Formula; Symmetry; System; experimental value; Method; Remark; Result
orthorhombic stannous selenide; Pnma, #62; -; bulk modulus 31.1 GPa (alpha-SnSe, GeS type, orthorhombic Pnma, synchrotron powder XRD in DAC); LDA; -; K_0 41 GPa
3C-carborundum; F-43m, #216; on the r2SCAN structure; electronic permittivity 6.48 (zincblende); r²SCAN with independent particles and r²SCAN's gap; -; high-frequency dielectric constant 6.54
ErFeO3; Pnma; on the r2SCAN structure; -; HSE06; on the structure from r²SCAN; high-frequency dielectric constant 4.95
zirconium triselenide (ZrSe₃); P2₁/m, #11; -; volume 23.89 Å³/atom (diffraction); PBEsol; -; mean atomic volume 23.4 Å3/atom
half-Heusler BiLaPd; -; -; -; LAK; -; formation energy per atom -0.97 eV atom⁻¹
rock salt thorium(IV) carbide; Fm-3m, #225; -; -; r²SCAN0; -; mean atomic volume 19.4 Å3/atom
neodymium tetraboride (NdB₄); P4/mbm, #127; -; volume 10.56 Å³/atom (diffraction); r2SCAN; -; mean atomic volume 10.8 Å3/atom
CaCu5-type lanthanum pentanickel; -; -; bulk modulus 137.4 GPa (ultrasound); BEEF-vdW; -; K_0 125 GPa